Simulation summary

olivine ZnTm2S4 / r²SCANh / lattice constant a: 13.296 Å / lattice constant b: 7.739 Å / lattice constant c: 6.255 Å; vs measured: a = 13.308, b = 7.769, c = 6.285 Å (diffraction, on the paper's own axes)
HoRh [Pm-3m] / r²SCAN0 (remark: 4f moments left out) / net moment: 0.07 μB/atom
α-SnO [No. 129] / r2SCAN / energy of formation: -1.36 eV/atom; vs measured: formation enthalpy = -280.71 kJ/mol (tetragonal, 298 K)
MoI2 [No. 64] / optB86b-vdW / volume: 34.7 Å³/atom; vs measured: volume = 34.64 Å³/atom (diffraction)
SmRh2 [Fd-3m] / MS2 / volume: 17.6 Å³/atom; vs measured: volume = 17.61 Å³/atom (diffraction)
VCsO3 [No. 57], based on the r2SCAN crystal structure / PBEsol-1/2 / computed band gap: 3.99 eV; vs measured: optical gap = 3.37 eV (powder, indirect, Tauc plot)
D023 Al3Hf / OFR2 / energy of formation: -0.42 eV/atom; vs measured: formation enthalpy = -148 kJ/mol (give or take 0.021, at 300 K, by direct drop calorimetry)
1T-FeI2 / PBEsol / energy of formation: -0.04 eV/atom; vs measured: formation enthalpy = -113 kJ/mol (298 K)
YAg [Pm-3m] / vdW-DF2 / volume: 25.8 Å³/atom; vs measured: volume = 23.52 Å³/atom (diffraction)
inverse spinel Fe2MgO4 [No. 74] / PBE / lattice constant b: 5.995 Å / lattice constant c: 8.345 Å
zircon-type VNdO4 / r²SCAN0 (remark: the highest of several in any direction) / LO phonon at Γ: 1000 cm⁻¹
hcp Cd / PBE+D3 / elastic constant C33: 55.3 GPa / elastic constant C44: 17.0 GPa / elastic constant C66: 26.3 GPa; vs measured: C33 = 50.85 GPa (hexagonal, single crystal, 300 K), C44 = 19.85 GPa (hcp, single crystal, 300 K, adiabatic), C66 = 37.6 GPa (hcp, 293 K)